Simulation summary

| Formula | Symmetry | System | Method | Remark | Result | measured |
|---|---|---|---|---|---|---|
| β-TeO3 | - | -1% biaxial strain parallel to (0001) | r2SCAN | - | average volume per atom 11 Å³ per atom | unstrained TeO3 (R-3c): volume 11.35 Å³/atom (diffraction) |
| cubic ZnRbF3 | - | - | r2SCAN | - | calculated band gap E_g 4.6 eV | - |
| rhombohedral Al4ZnSb4S | R3m, rhombohedral | [0001], [1-100] shear strain component = +3.38% | HISS | - | calculated band gap E_g 1.4 eV | - |
| rhombohedral ordered Mg0.4Cd0.6S | R3m, rhombohedral | - | HSE06 | - | calculated lowest direct band-gap energy E_dir 2.715 eV | - |
| rhombohedral Bi2HfBa | R-3m, rhombohedral | - | r2SCAN | - | a 4.457 Å; unit-cell parameter c 23.90 Å; crystal density 8.892 g/cc; mean nearest-neighbor separation 3.151 Å; shortest bond length from Ba to its first coordination sphere 3.503 Å; maximum first-shell bond length around barium 3.503 Å | - |
| hexagonal Al3In2IrSc3 | P-62m, hexagonal | - | rSCAN | - | calculated band gap E_g 0.0 eV | - |
| rhombohedral BiRb2CsF6 | R3, rhombohedral | (0001) biaxial strain, ε_∥ = +1%, ε_⊥ = 0 | PBEsol | - | strain energy 0.990 meV atom⁻¹; direction-averaged in-plane stress σ_ip (positive for tension) 0.659 GPa | - |
| tetragonal Pd3Pt | I4/mmm, tetragonal | - | LDA (VWN) | - | electronic DOS in a window of about ±0.2 eV centered on the Fermi energy 2.086 states/eV per atom; average v_F 2.620 10⁵ m/s | - |
| TaWSSe3 | P3m1 | - | r2SCAN+D3(BJ) | - | heat of formation -0.9 eV atom⁻¹ | - |
| Mg8Cu2AlZn | P422 | - | HSE06 | - | electronic DOS in a window of about ±0.4 eV centered on the Fermi energy 0.316 states/eV per atom | - |
| cubic ZnAlV6 | Pm-3, cubic | - | r2SCAN | - | crystal density 6.142 g/cc; mean nearest-neighbor separation 2.443 Å; a 4.756 Å; ⟨d⟩ from the Zn site to its 12 NNs 2.657 Å | - |
| monoclinic CsHI2 | C2/c, monoclinic | - | TASK | - | hole eff. mass (directional harmonic avg.) 1.185 m_0 | - |
| alpha-V2Zn2O7 | C2/c, monoclinic | uniaxial strain ε = -0.5% along [001] | HSE06 | - | average volume per atom 13 Å³ per atom | unstrained V2Zn2O7 (C2/m): volume 12.71 Å³/atom (diffraction) |
| tetragonal Ba2FrF5 | I4/mmm, tetragonal | cell parameters taken from FrPb2F5 | MS0 | - | calculated lowest direct band-gap energy E_dir 6.673 eV | - |
| MgNbPt2 | P4/mmm | - | LAK | - | heat of formation -0.8 eV atom⁻¹ | - |
| TaTi2SiC4 | P3m1 | - | PBEsol | without LO-TO splitting | highest phonon wavenumber at q = 0 (without LO–TO splitting) 755 1/cm | - |
| AlB2-type YSi2 | - | uniaxial strain ε = +1.6% along [0001] | PET-MAD-S 1.6 (machine-learned potential) | - | minimum optical phonon frequency ω_min at the Γ point (imaginary modes negative) 138.7 1/cm | - |
| monoclinic Al2Cd4AsPN8 | Pm, monoclinic | - | PBEsol | - | electron effective mass m* 0.22 m_0 | - |
| gamma-N | - | at 3 GPa | PBEsol+D3(BJ) | - | average volume per atom 15 Å³ per atom | - |
| monoclinic MnTe5 | P2/m, monoclinic | - | HSE06 | - | heat of formation -0.1 eV atom⁻¹ | - |
| trigonal WPtPbO6 | P312, trigonal | - | PBEsol | - | Debye temperature from elastic constants 290.5 K | - |
| Ba3Sr | Fm-3m | - | rMS-RPBEl | - | heat of formation 0.0 eV atom⁻¹ | - |
| monoclinic Ca6S5Se | C2/m, monoclinic | at 8 GPa | r2SCAN | - | average volume per atom 21 Å³ per atom | - |
| cubic Ni3MnS4 | P-43m, cubic | - | PBEsol | - | average volume per atom 16 Å³ per atom | - |